Calculated properties

Task: estimate the CHGNet 0.3.0 (machine-learned potential) result for Hf4Fe4Cu2Rh2AlIn3 (Fmm2) (-1% biaxial strain in the (001) plane).
Answer: total energy per atom referenced to zero strain 1.014 meV/atom and average in-plane normal stress (+ tensile, − compressive) -1.053 GPa

Q: What does PBEsol give for BaPtGe2 (R-3m, rhombohedral) (same cell size and shape as BaNiGe2)?
A: The average DOS within approximately ±0.2 eV of the Fermi level is 0.416 states/eV per atom and the average vF is 6.257 10⁵ m/s.

Q: What does PET-OMat-S (machine-learned potential) give for LiCr2IO6 (R3, rhombohedral)?
A: The average volume per atom is 11.3 A^3/atom.

Q: What does r2SCAN give for Hg3Se2Te (P31m, trigonal)?
A: The mass per unit volume is 7.763 g cm⁻³, the nearest-neighbor distance averaged over all atoms is 2.709 Å, the unit-cell parameter a is 7.737 Å, the c-axis lattice parameter is 7.322 Å and the average distance from the Hg site to its 4 nearest neighbors is 2.740 Å.

Task: estimate the r2SCAN result for Co3Ni3Al5Ge (Cmm2, orthorhombic) (same cell size and shape as Co3Ru3Al5Ge).
Answer: average DOS within approximately ±0.4 eV of the Fermi level 0.341 states/eV per atom, electron spin polarization in an energy window around EF 4.67 % and largest local magnetic moment (spin contribution) 0.955 μB

Task: estimate the r2SCAN result for MnNi6Zn (P4/mmm, tetragonal).
Answer: mass per unit volume 8.843 g cm⁻³, nearest-neighbor distance averaged over all atoms 2.499 Å, unit-cell parameter a 3.546 Å, c-axis lattice parameter 7.057 Å and average distance from the Zn site to its 12 nearest neighbors 2.501 Å

Q: What does optPBE-vdW give for WPO5 (C2/c, monoclinic)?
A: The average DOS within approximately ±0.4 eV of the Fermi level is 0.413 states/eV per atom.

Task: estimate the optB88-vdW result for CsRbBrI (P4/mmm, tetragonal) (ε_[100] = -2%, uniaxial).
Answer: average volume per atom 49.8 A^3/atom

Q: What does r2SCAN give for InAlWO6 (P-31c, trigonal)?
A: The average volume per atom is 11.0 A^3/atom.

Task: estimate the LDA result for CuInHf2O6 (R3, rhombohedral) (remark: doubtful).
Answer: hole eff. mass (directional harmonic avg.) 4.415 m_e

Task: estimate the RS-DDH result for C2N2 (Pbca, orthorhombic) (P = 2 GPa).
Answer: theoretical minimum vertical band gap 7.561 eV

Q: What does PBEsol give for KNbO3 (Pm-3m, cubic) (ε_[001] = +1%, uniaxial) (remark: doubtful: two programs disagree under PBEsol)?
A: The k at 193 nm is 0.569.

Task: estimate the LDA+SOC result for HgFe (P4/mmm, tetragonal) (remark: not the ground state).
Answer: theoretical bandgap energy 0.00 eV

Q: What does r2SCAN give for MgMnF6 (R-3, rhombohedral) (P = 10 GPa)?
A: The unit-cell parameter a is 4.578 Å, the c-axis lattice parameter is 13.00 Å, the mass per unit volume is 4.081 g cm⁻³, the nearest-neighbor distance averaged over all atoms is 1.811 Å and the average distance from the Mn site to its 6 nearest neighbors is 1.794 Å.
Experimentally, MgMnF6 (LiSbF6 type, R-3) at ambient pressure has a density of 3.39 g/cm³ (X-ray density).

Task: estimate the r2SCAN result for Ir7Ni2 (P-31m).
Answer: bulk elastic modulus 341 GPa

Q: What does PBEsol give for In2Ga4AlP7 (R3m)?
A: The theoretical bandgap energy is 1.07 eV.

Q: What does SevenNet-0 (machine-learned potential) give for Nb6W5Ni (Immm, orthorhombic)?
A: The lowest zone-centre optic mode frequency (negative when imaginary) is 32.18 cm⁻¹.

Task: estimate the r2SCAN+SOC result for LiLu2NbO6 (P21/c, monoclinic) (+0.8% equibiaxial strain in (010)).
Answer: electron effective mass m* 1.40 m_e

Task: estimate the MACE-MPA-0 (machine-learned potential) result for Ag3AuS2 (R32) (remark: without LO-TO splitting).
Answer: highest optical phonon frequency at Γ 347 cm⁻¹

Task: estimate the HSE06 result for CoIn6 (P4/mmm, tetragonal) (ε_[100] = -1%, uniaxial).
Answer: theoretical bandgap energy 0.00 eV

Task: estimate the PBEsol result for Ag9InSn2 (P-6m2).
Answer: average DOS within approximately ±0.4 eV of the Fermi level 0.303 states/eV per atom

Q: What does OFR2 give for MgHf5 (P-62m)?
A: The average DOS within approximately ±0.2 eV of the Fermi level is 0.862 states/eV per atom.

Q: What does r2SCAN give for PuSi2 (Cmmm, orthorhombic)?
A: The total magnetic moment per atom is 0.00 μB/atom.

Task: estimate the PBEsol result for Ni7Au2 (P-62m, hexagonal).
Answer: bulk elastic modulus 196 GPa

Task: estimate the HSE06+D3(BJ) result for C6H6N2O2Te (P-1, triclinic).
Answer: theoretical minimum vertical band gap 3.043 eV and hole eff. mass (directional harmonic avg.) 2.100 m_e

Task: estimate the rev-vdW-DF2 result for TiPtS2Se2 (Pm).
Answer: formation energy -0.81 eV/atom

Q: What does PET-MAD-S 1.6 (machine-learned potential) give for Li2Pt2Ga (Immm, orthorhombic)?
A: The arithmetic mean of the Voigt and Reuss shear moduli is 29.57 GPa, the isotropic Young's modulus in the Voigt–Reuss–Hill (VRH) scheme is 77.91 GPa, the isotropic Poisson ratio (VRH) is 0.318, the vL (polycrystal) is 3.350 km/s, the aggregate shear-wave velocity VS is 1.732 km/s and the elastic-constant Debye temperature TD is 229.3 K.

Task: estimate the PBEsol result for NbIr (P4/mmm, tetragonal).
Answer: average volume per atom 15.5 A^3/atom
As measured, it has a volume of 15.65 Å³/atom (diffraction).

Task: estimate the PBEsol result for Pb3SeTe2 (P-3m1).
Answer: average volume per atom 31.6 A^3/atom

Q: What does rVV10+U give for SrMg2NiF8 (P2/m, monoclinic) (UUD spin structure)?
A: The largest local magnetic moment (spin contribution) is 1.769 μB and the total energy relative to the ferromagnetically initialised calculation is -0.162 meV per Ni atom.

Task: estimate the PBEsol result for α-Fe (+1% equibiaxial strain in (110)).
Answer: average volume per atom 10.9 A^3/atom
In experiments on unstrained Fe (Im-3m), the volume is 11.78 Å³/atom (diffraction).

Task: estimate the WC result for HfIrSi (Pnma, orthorhombic) (remark: doubtful: it includes the strain energy of another functional's geometry).
Answer: formation energy -1.11 eV/atom